Calculated properties

Formula  Space group  Case  Theory  Remark  Result  measured
ThRu₂Ge₂  I4/mmm, #139  -  DFT-r2SCAN  -  density of electronic states g(E) within roughly 0.4 eV on either side of the Fermi level 0.442 states/eV per atom  -
Al3NPSb  Cm  -  DFT-PBEsol  -  density of electronic states g(E) within roughly 0.4 eV on either side of the Fermi level 0.179 states/eV per atom  -
Hf₂ZrTi₂N₅  I4/mmm, #139  nitrogen-site oxygen (next to 4 Hf, 1 Ti and 1 Zr), 20% O doping  DFT-PBE  -  density of electronic states g(E) within roughly 0.4 eV on either side of the Fermi level 0.366 states/eV per atom  -
YAlO₃(11-20) slab  R-3c, #167  thickness t = 5.3 Å  DFT-PBE  doubtful: it includes the strain energy of another functional's geometry  E_surf 1.18 J/m^2  -
In₂Al₅  R-3m, #166  -  MACE-MPA-0 (machine-learned potential)  -  formation energy from the elements 0.14 eV per atom  -
alpha-Sr₂VO₄(0 0 1) slab  -  thickness t = 12.6 Å  r²SCAN+rVV10  -  density of electronic states g(E) within roughly 0.2 eV on either side of the Fermi level 0.335 states/eV per atom; spin polarisation near the Fermi level 97.97 %; largest single-site spin moment (m_max) 0.985 μB  -
hcp Ir  P6₃/mmc, #194  -  CHGNet 0.3.0 (machine-learned potential)  -  mean atomic volume 14.6 Å³ per atom  Ir (Fm-3m): volume = 14.15 Å³/atom (diffraction)
FeB-type TiSi(1 0 0) slab  Pnma, #62  thickness t = 6.5 Å  DFT-PBE  doubtful  density of electronic states g(E) within roughly 0.2 eV on either side of the Fermi level 0.561 states/eV per atom  -
Cs5Sr2BiSb2  I4mm  (100) surface, 12.0 Å film  DFT-PBEsol  -  E_vac − E_CBM 2.05 eV  -
LaSi₂TaO₈  I-4m2, #119  -  r²SCAN+D3(BJ)-ATM  doubtful  conduction-band effective mass 2.45 m0  -
epsilon-GaTe  -  2D slab, thickness 1 layer  PBE+D3(BJ)  -  E_vac − E_VBM 5.33 eV  GaTe (C2/m): ionisation energy = 4.95 eV
Cu2ZnSnS4  I-42m  P substituting for S, 1 in 16  PET-OMat-S (machine-learned potential)  -  energy of substitution 1.01 eV  -